Simulation summary

compound  space group  case  lab value  functional  cell volume per atom [Å³/atom]
Ga₂Al₅As₇  C2, #5  -  -  DFT (PBEsol)  23.0
LuRuB  P6̄2m, #189  (0001) plane strained biaxially by +2%  -  PET-OMAD-S (machine-learned potential)  13.9
anti-Ruddlesden–Popper Ca4As2O  I4/mmm  -  -  MACE-MPA-0 (machine-learned potential)  23.3
CoAuAs2S2  P21  -3% biaxial strain in the (010) plane  -  DFT (PBE)  16.7
Li₂Al₂SiGe₃O₁₂  P1, #1  -  -  MACE-MPA-0 (machine-learned potential)  10.8
PdNi3Ge2Si2  Pm  -1% biaxial strain in the (001) plane  -  MACE-MPA-0 (machine-learned potential)  13.4
glaserite-type K₃NaCr₂O₈  -  P = 3 GPa  K3NaCr2O8 (P-3m1) at ambient pressure: volume = 15.97 Å³/atom (diffraction)  PET-OMat-S (machine-learned potential)  15.3
In2AlSb3  P3m1  +2% uniaxial strain along [11-20]  -  DFT (PBE)  35.0
rock-salt CaO  Fm3̄m, #225  P = 0.5 GPa  CaO (Fm-3m) at ambient pressure: volume = 13.91 Å³/atom (diffraction)  SevenNet-0 (machine-learned potential)  14.1
cryolite-type Na₃InF₆  -  -  -  DFT (PBE)  14.4
rock-salt LaP  -  (001) plane strained biaxially by +1.2%  unstrained LaP (Fm-3m): volume = 27.18 Å³/atom (diffraction)  DFT (PBEsol)  27.3
CoNiAl2  P4/mmm  -3.6% biaxial strain in the (110) plane  -  EAM (force field)  14.3